Calculated properties

1. Nb4CuAl (I422, #97): DFT-HSE06 formation energy -0.04 eV atom⁻¹
2. Ge5C3 (P-4m2, #115): DFT-HSE06 (remark: doubtful: it includes the strain energy of another functional's geometry) formation energy 1.18 eV atom⁻¹
3. Hf2N2Se (P63/mmc, #194): DFT-PBEsol formation energy -1.82 eV atom⁻¹
4. PbGe2F6 (C2/m, #12): DFT-r2SCAN formation energy -2.32 eV atom⁻¹
5. famatinite Cu3SbS4 (I-42m): r2SCAN+SOC (remark: doubtful: it includes the strain energy of another functional's geometry) formation energy -0.33 eV atom⁻¹; vs observed: formation enthalpy -248 kJ/mol, or -0.321 eV/atom (powder, 298 K, EMF)
6. TiNbPd4 (Pmmm, #47): DFT-r2SCAN formation energy -0.54 eV atom⁻¹
7. CsRb3Te2 (P-4m2, #115): r2SCAN+D3(BJ) formation energy -1.21 eV atom⁻¹
8. Rb2K2CdSb2 (R-3m, #166): PET-OMat-S (machine-learned potential) formation energy -0.42 eV atom⁻¹